Formula & Space group & Case & Functional & Remark & Result & observed \\
\hline
tetragonal MgHgBr4 & P-4m2, No. 115 & - & GW (G0W0 from LDA) & - & computed bandgap energy 3.44 eV & - \\
Mg2CoGe2O7 & P-421m & - & DFT-r2SCAN & - & largest atomic spin magnetic moment 2.650 μ_B & - \\
orthorhombic SnSiO4 & Pmn2_1, No. 31 & - & DFT-PBEsol & - & heat of formation -2.16 eV/atom & - \\
hcp Rh & - & under 4.5 GPa & rSCAN & - & average DOS within approximately ±0.2 eV of the Fermi level 1.622 states/eV per atom; mean Fermi velocity ⟨v_F⟩ 3.931 10⁵ m/s & - \\
fluorite-type NiSi2 & - & - & DFT-PBEsol & - & heat of formation -0.45 eV/atom & formation enthalpy = -86.5 kJ/mol (298 K) \\
cubic BaTiO3 & - & - & SevenNet-l3i5 (machine-learned potential) & - & V/N 13.1 A^3/atom & volume = 12.86 Å³/atom (diffraction) \\
HfSnTe2Se2 & - & two-dimensional structure & DFT-HSE06 & doubtful: this k-mesh is coarse for a metal & work function Φ 5.82 eV & - \\
orthorhombic Cd2HgSTe2 & Imm2, No. 44 & ε_[001] = +1.6%, uniaxial & DFT-r2SCAN & - & maximum first-shell Te–neighbour separation r_max 2.825 Å; mean ε_trans -0.636 % & - \\
rhombohedral PtNiSi4 & R-3m, No. 166 & - & PET-OMat-S (machine-learned potential) & - & compression modulus 136 GPa & - \\
tetragonal YSc3AlN5 & I4mm, No. 107 & - & rSCAN & - & computed bandgap energy 0.45 eV & - \\
orthorhombic Ti3NiSi4 & Pmm2, No. 25 & - & DFT-PBE & - & average DOS within approximately ±0.2 eV of the Fermi level 0.562 states/eV per atom & - \\
monoclinic Mg4HfZrO8 & C2/m, No. 12 & constrained to the Mg4HfTiO8 lattice & DFT-r2SCAN & - & computed bandgap energy 4.48 eV & - \\